First-principles data

When Pt4GeSi (P-6m2) is calculated with r²SCAN+rVV10, the cell volume per atom is 15.1 Å^3/atom. When Fe$_{3}$Ni$_{2}$ (#12) (uniaxial strain ε = -2.25% along [001]) is calculated with r²SCAN, the cell volume per atom is 11.2 Å^3/atom. When ScVPt$_{2}$ (#38) is calculated with GGA-PBEsol, the cell volume per atom is 15.8 Å^3/atom. We ran r²SCAN on Y2OTe2 (P-6m2) (+2% uniaxial strain along [0001]) and found that its cell volume per atom is 28.2 Å^3/atom. We ran MACE-MPA-0+D3(BJ) (machine-learned potential) on GaAlBN$_{3}$ (#8) and found that its cell volume per atom is 9.2 Å^3/atom. When ScAlIn$_{2}$N$_{4}$ (#10) (under biaxial strain of +2% in the (001) plane) is calculated with GGA-PBE, the cell volume per atom is 11.9 Å^3/atom. We ran r²SCAN on Ge$_{2}$As$_{2}$S$_{2}$Te$_{3}$ (#8) and found that its cell volume per atom is 27.6 Å^3/atom. When YScSi$_{2}$O$_{7}$ (#5) (under biaxial strain of +3% in the (010) plane) is calculated with PET-OMAD-S+D3(BJ) (machine-learned potential), the cell volume per atom is 12.3 Å^3/atom. When BaSnO3 (Pm-3m) is measured, the volume is 13.87 Å³/atom (diffraction). We ran GGA-PBEsol on cubic perovskite barium stannate and found that its cell volume per atom is 14.0 Å^3/atom. When Ge$_{3}$SiO$_{8}$ (#65) (under biaxial strain of +1.5% in the (100) plane) is calculated with r²SCAN, the cell volume per atom is 9.2 Å^3/atom. When InGaAl2O6 (R3, No. 146) (under biaxial strain of +1.6% in the (0001) plane) is calculated with PET-OMat-S (machine-learned potential), the cell volume per atom is 10.3 Å^3/atom. When PbZnSe$_{2}$ (#166) (at a pressure of 1 GPa) is calculated with r²SCAN, the cell volume per atom is 23.4 Å^3/atom. Experiment gives AlAs (F-43m) a volume of 22.67 Å³/atom (diffraction). We ran GFN1-xTB (tight binding) on rock-salt AlAs (Fm-3m) and found that its cell volume per atom is 16.6 Å^3/atom. Experimentally, NbOCl3 (P42/mnm) at ambient pressure has a volume of 23.40 Å³/atom (diffraction). We ran LDA on NbOCl$_{3}$ (niobium oxytrichloride) (#136) (at a pressure of 3 GPa) and found that its cell volume per atom is 19.0 Å^3/atom. When Ga6AlAs6Sb (Cm) (-0.8% biaxial strain in the (001) plane) is calculated with PET-OMat-S (machine-learned potential), the cell volume per atom is 24.4 Å^3/atom. When Li$_{2}$F (#164) (uniaxial strain ε = -1.6% along [11$\bar{2}$0]) is calculated with GGA-PBEsol, the cell volume per atom is 11.7 Å^3/atom. When ScTiGa$_{2}$O$_{6}$ (#146) is calculated with SevenNet-l3i5 (machine-learned potential), the cell volume per atom is 10.8 Å^3/atom. Experiment gives SiC (24-layer polytype, R3m) a volume of 10.37 Å³/atom (diffraction). When 4H-silicon carbide (starting from P63mc structure 1) is calculated with Tersoff (force field), the cell volume per atom is 10.1 Å^3/atom. When NaLiNbO$_{2}$ (#156) is calculated with vdW-DF-cx, the cell volume per atom is 12.7 Å^3/atom. When Mn$_{3}$C (trimanganese carbide) (#63) (at a pressure of 6 GPa) is calculated with r²SCAN+rVV10 (remark: doubtful), the cell volume per atom is 8.7 Å^3/atom. Experimentally, LaF3 (P-3c1) at ambient pressure has a volume of 13.69 Å³/atom (diffraction). We ran GGA-PBEsol on LaF$_{3}$ (lanthanum fluoride) (#164) (at a pressure of 12 GPa) and found that its cell volume per atom is 15.1 Å^3/atom. Experimentally, ZnTe (F-43m) has a volume of 28.22 Å³/atom (diffraction). When zinc-blende ZnTe is calculated with r²SCAN, the cell volume per atom is 28.6 Å^3/atom. As measured, unstrained PtGe (Pnma) has a volume of 16.14 Å³/atom (diffraction). When MnP-type platinum monogermanide (#62) (uniaxial strain ε = +2% along [010]) is calculated with PET-OMAD-S (machine-learned potential), the cell volume per atom is 16.2 Å^3/atom. Experiment gives unstrained GaBO3 (R-3c) a volume of 8.53 Å³/atom (100 K, diffraction). We ran GGA-PBEsol on calcite-type GaBO3 (R-3c) (+1% biaxial strain in the (0001) plane) and found that its cell volume per atom is 8.7 Å^3/atom.